DFT results

Sr₂SBr₂ (R3̄m, rhombohedral) was studied in TASK, where its calculated min. direct gap equals 5.705 eV.
Within r²SCAN+D4, AlLuH₆ (R3̄m, rhombohedral) (external pressure of 4 GPa) is found to have a calculated band gap of 2.6 eV.
Experiment gives CuBS2 (I-42d) an optical gap of 3.61 eV (at an unstated temperature, by diffuse reflectance, on a powder). Within DFT (r2SCAN), chalcopyrite CuBS₂ ([110]–[001] shear strain: +1.12%) is found to have a calculated band gap of 2.0 eV.
Within DFT (r2SCAN), Ni₅S (P1̄, triclinic) (cell parameters taken from Pd₅S) (remark: doubtful: the cells may differ in a second way, such as a distortion that only some of them made, so their differences needn't come from the stated change) is found to have a near-Fermi-level density of states (DOS, window half-width ≈ 0.2 eV) of 0.889 states/eV per atom, a spin polarisation in the vicinity of the Fermi level of -75.64 % and a largest on-site spin moment of 0.988 μ_B.
CoTi₃S₆ (R3, rhombohedral) (R3-ordered, unlike-pair fraction 55%) was studied in PET-OMat-S (machine-learned potential), where its E_f equals -1.1 eV atom⁻¹.
As measured, AlN (zincblende, F-43m) at ambient pressure has a band gap of 5.4 eV (indirect). zinc-blende AlN (external pressure of 12 GPa) was studied in evGW0@r²SCAN, where its calculated band gap equals 5.3 eV.
InWN3 (Pmc21) (+3% biaxial strain in the (001) plane) was studied in DFT (PBEsol), where its optical transition energy (median) equals 3.494 eV and its E(ε) − E(0) equals 11.46 meV atom⁻¹.
Within r²SCAN+rVV10, Pt₂SnHfS₈ (P2/m, monoclinic) ((001) biaxial strain, ε = +2%) is found to have a near-Fermi-level density of states (DOS, window half-width ≈ 0.4 eV) of 0.184 states/eV per atom, an E(ε) − E(0) of 9.723 meV atom⁻¹ and a ⟨σ∥⟩ (tension positive) of 3.572 GPa.
Within PET-OMat-S (machine-learned potential), PdCs₂O₂ (Immm, orthorhombic) is found to have a V/N of 21 Å^3/atom.
HfCrIr6 (P4/mmm) was studied in r²SCAN-L, where its calculated band gap equals 0.0 eV.
VCoCuO₄ (Cmcm, orthorhombic) was studied in PBE+U, where its E_f equals -1.7 eV atom⁻¹.
InSeS (P21/c) was studied in hybrid DFT (HSE06), where its calculated band gap equals 2.2 eV.
Sn₃Nb₂Ge (Fdd2, orthorhombic) (under uniaxial strain of +2.4% in the [001] direction, other dimensions fixed) was studied in r²SCAN+D3(BJ), where its calculated band gap equals 0.0 eV.
In₄Al₂Sr₃ (C2/m, monoclinic) was studied in BEEF-vdW, where its calculated band gap equals 0.0 eV.
KC₂N₂I (C2/m, monoclinic) (uniaxial strain ε = +1% along [010]) was studied in DFT (r2SCAN), where its a-axis length equals 7.350 Å, its b-axis length equals 4.574 Å, its c-axis length equals 8.984 Å, its density equals 2.402 g/cc, its mean nearest-neighbor separation equals 1.632 Å and its smallest first-neighbour distance of potassium equals 2.844 Å.
Within DD-RSH-CAM, NaBrF₂ (R3̄m, rhombohedral) is found to have a calculated band gap of 6.1 eV.